Simulation summary

Crystal	Space group	Method	Compression modulus [GPa]	measured
B1 lead(II) selenide	-	r²SCAN	54	bulk modulus 54.1 GPa
CsCl-type ruthenium monosilicide	Pm3̄m, cubic	GGA-PBE	254	-
rock-salt scandium mononitride	Fm3̄m, cubic	SevenNet-0 (machine-learned potential)	174	bulk modulus 221 GPa (powder, synchrotron XRD in a diamond anvil cell to 53.9 GPa)
TaNb₂C₃	Immm, orthorhombic	MACE-MPA-0 (machine-learned potential)	351	-
Ta₂PtNiSi₂	P2₁/m, monoclinic	MACE-MPA-0 (machine-learned potential)	257	-
TiTa₅C₆	P3̄m1, trigonal	PET-OMAD-S (machine-learned potential)	293	-
AlBAs₂	P4̄m2, tetragonal	PET-OMAD-S (machine-learned potential)	91	-
bcc tantalum metal	-	GGA-PBEsol	208	bulk modulus 200 GPa